DFT (PBEsol) run on LiCrS₂ [P-3m1, trigonal] (remark: not the ground state) finished: net magnetic moment μ = 0.75 μB/atom
r2SCAN meta-GGA run on MnCoBi₃ [Cmmm, orthorhombic] finished: net magnetic moment μ = 0.94 μB/atom
LDA+SOC run on D019 Fe3Ge [P63/mmc] finished: net magnetic moment μ = 1.43 μB/atom; vs lab value: saturation moment per atom = 1.65 μB (ε (hexagonal))
mBJ run on RaMoF₆ [R-3m, rhombohedral] finished: net magnetic moment μ = 0.25 μB/atom
LAK run on InMn₂Rh₃ [P4/mmm, tetragonal], +0.8% uniaxial strain along [001] finished: net magnetic moment μ = 1.54 μB/atom
DFT-LDA run on cubic Laves phase NpRu₂ finished: net magnetic moment μ = 0.90 μB/atom
DFT-LDA run on MnIrO4 [P2/m] finished: net magnetic moment μ = 0.41 μB/atom
HSE06 hybrid DFT run on MnGe (manganese monogermanide) [P6/mmm, hexagonal], spins ferromagnetic finished: net magnetic moment μ = 1.93 μB/atom; vs lab value: MnGe (cubic B20 (FeSi type), P213): saturation moment per atom = 1 μB (ceramic, high-field magnetisation)
DFT (PBEsol) run on MnFe3Si4 [R3], -1.6% biaxial strain in the (0001) plane (remark: doubtful: the smearing may have much effect on the result) finished: net magnetic moment μ = 0.10 μB/atom
PBE0 run on scheelite neodymium niobate finished: net magnetic moment μ = 0.50 μB/atom
r2SCAN meta-GGA run on MnAl2Ge [Cmcm], +3% biaxial strain in the (010) plane, other dimensions held finished: net magnetic moment μ = 0.20 μB/atom
DFT (PBEsol) run on VZnGa [P6₃/mmc, hexagonal] finished: net magnetic moment μ = 0.34 μB/atom
r²SCAN-L run on CrTe [I-4m2] (remark: not the ground state) finished: net magnetic moment μ = 0.00 μB/atom; vs lab value: CrTe (P63/mmc): saturation moment per atom = 1.25 μB (0 K)
r2SCAN meta-GGA run on CoPt₂Ni₈ [C2/m, monoclinic], -1% biaxial strain in the (010) plane finished: net magnetic moment μ = 0.76 μB/atom
HSE06 hybrid DFT run on TiCo₄Pt [F-43m, cubic], -1.5% biaxial strain in the (111) plane, other dimensions held finished: net magnetic moment μ = 1.23 μB/atom
r2SCAN meta-GGA run on Rb2MoOCl5 [I4mm], +2% biaxial strain in the (110) plane, other dimensions held finished: net magnetic moment μ = 0.11 μB/atom
DFT (PBEsol) run on Sc₃Mn₂PtGe₃ [Amm2, orthorhombic], spins alternating (010) planes finished: net magnetic moment μ = 0.00 μB/atom
HSE06+D3(BJ) run on VSb3S8 [R-3m] finished: net magnetic moment μ = 0.17 μB/atom
OFR2 run on BeSrCaFeO6 [F-43m] finished: net magnetic moment μ = 0.40 μB/atom
DFT (PBEsol) run on PbCoS₂ [P4/nmm, tetragonal], spins alternating (100) planes (remark: doubtful) finished: net magnetic moment μ = 0.00 μB/atom
MS-B86bl run on Ruddlesden–Popper Sr₃V₂O₇ finished: net magnetic moment μ = 0.17 μB/atom
DFT (PBEsol) run on CrMn2Co [Fm-3m] (remark: doubtful) finished: net magnetic moment μ = 1.20 μB/atom
HSE06 hybrid DFT run on NbFe3Te4 [P-43m] finished: net magnetic moment μ = 1.12 μB/atom
TM run on MnB₄ (manganese tetraboride) [Immm, orthorhombic] finished: net magnetic moment μ = 0.12 μB/atom